Mg3H2Cl4, film with its surfaces parallel to the (100) planes, about 7 Å thick, orientation given in the ordered crystal's axes, with fluorine in place of the outermost chlorine by GGA-PBEsol -> calculated bandgap 4.62 eV
2H-tungsten(IV) telluride, 2D form, 3-layer-thick film by HSE06@PBE -> calculated bandgap 1.32 eV [measured: WTe2 (1T', 6-layer polytype): band gap = 0.06 eV (quantum spin Hall monolayer on bilayer graphene/6H-SiC, ARPES)]
Ti2SeS (space group P-6m2), (11-20) surface, 8.2 Å film by r²SCAN -> calculated bandgap 0.00 eV
Sc2Ti2O7 (space group C2/m) by WC -> calculated bandgap 3.76 eV
ordered Hg0.5Zn0.5S0.5Se0.5 (space group R3m, No. 160) by r²SCAN -> calculated bandgap 0.67 eV
lead monoselenide (PbSe) (space group Cmcm, No. 63) by rev-vdW-DF2 -> calculated bandgap 0.73 eV [measured: PbSe (Fm-3m): band gap = 0.27 eV (powder, diffuse reflectance)]
ordered MnS0.5Te0.5(11-20) surface (space group R3m, No. 160), 4.2 Å thick by GGA-PBE (remark: doubtful: the gap is so narrow that the bands may be crossed or inverted) -> calculated bandgap 0.06 eV
cadmium dichloride (CdCl2) (space group R-3m, No. 166), 2D form, 1-layer by PBE+D3 -> calculated bandgap 3.93 eV [measured: bulk CdCl2 (R-3m): band gap = 6.4 eV (single crystal, near-normal-incidence reflectance)]
ordered Sb2Se0.75S2.25 (space group Pm, No. 6) by r²SCAN -> calculated bandgap 1.18 eV
LaY5Nb2O14 (space group C2/m, No. 12) by PBE0@PBE -> calculated bandgap 5.64 eV
Li4S3O (space group P3m1, No. 156) by r²SCAN -> calculated bandgap 0.86 eV
chalcopyrite copper aluminium disulphide by HSE -> calculated bandgap 3.00 eV [measured: band gap = 3.5 eV (chalcopyrite, 298 K)]
GaAlS3(001) surface (space group C2/m, No. 12), 6.9 Å thick by HSE06@PBE -> calculated bandgap 2.85 eV
HfVN2(001) surface (space group Pmmn, No. 59), 15.3 Å thick by GGA-PBE -> calculated bandgap 0.00 eV
CaSrO4 (space group I422) by PBE0@PBE -> calculated bandgap 5.67 eV
aluminium (Al), film with its surfaces parallel to the (11-20) planes, ~10 Å thick by RPBE -> calculated bandgap 0.00 eV
LiMgN (space group Pnma) by GGA-PBEsol -> calculated bandgap 2.29 eV [measured: LiMgN (alloy, Fm-3m): band gap = 3.2 eV (photoacoustic spectroscopy)]
Nb2W5 (space group C2/m), (001) surface, 10.5 Å film by GGA-PBE -> calculated bandgap 0.00 eV
Hf2ZrS6 (space group C2/m, No. 12), 2D form, 2-layer-thick film by HSE06@PBE -> calculated bandgap 2.01 eV
ordered AlSe0.5S0.5 (space group P63mc, No. 186), 2D form, 1-layer by r2SCAN+rVV10 -> calculated bandgap 2.37 eV
MgHf2O5(001) surface (space group Cmcm, No. 63), 15.5 Å thick by GGA-PBEsol -> calculated bandgap 3.69 eV
hafnium(IV) silicate (HfSiO4) (space group Cmmm, No. 65), (010) facet, 9.8 Å thick by HSE06@PBE -> calculated bandgap 3.06 eV [measured: bulk HfSiO4 (amorphous): band gap = 6.0 eV]
W3S4Se2 (space group Cm) by optB88-vdW -> calculated bandgap 0.99 eV
PtSSe (space group P21/m, No. 11), 2D form, 3-layer-thick film by DFT-LDA (remark: doubtful: the gap is so narrow that the bands may be crossed or inverted) -> calculated bandgap 0.14 eV
MnP-type nickel monosilicide(100) surface (space group Pnma, No. 62), 7.6 Å thick by DFT-LDA -> calculated bandgap 0.00 eV [measured: bulk NiSi (Pnma): band gap = 0 eV (metallic, no gap)]
ordered Cs0.5Rb0.5, film with its surfaces parallel to the (010) planes, thickness: approx. 13 Å, indexing: ordered cell by r²SCAN -> calculated bandgap 0.00 eV
MgO (space group Fm-3m), (110) surface, 10.5 Å film by HSE03 -> calculated bandgap 3.16 eV [measured: bulk MgO (rock-salt, Fm-3m): band gap = 7.8 eV (approximate)]
ordered Hf0.5Ti0.5O2(100) surface (space group C2/m, No. 12), 12.2 Å thick by B3LYP -> calculated bandgap 3.99 eV [measured: Hf0.5Ti0.5O2 (orthorhombic, Pbcn): optical gap = 3.42 eV (film, annealed, indirect allowed transition, XPS Hf:Ti 0.38:0.62, optical absorption)]
Li2BaSrB6S12 (space group P1) by PBE0 -> calculated bandgap 4.63 eV
Ga2NAs(11-20) surface (space group P3m1, No. 156), 7.1 Å thick by r2SCAN+rVV10 -> calculated bandgap 0.83 eV
BaCoMnGe2 (space group Fdd2), (010) surface, 5.3 Å film by GGA-PBE -> calculated bandgap 0.00 eV
CoPtSi2(001) surface (space group P21, No. 4), 4.7 Å thick by GGA-PBEsol -> calculated bandgap 0.00 eV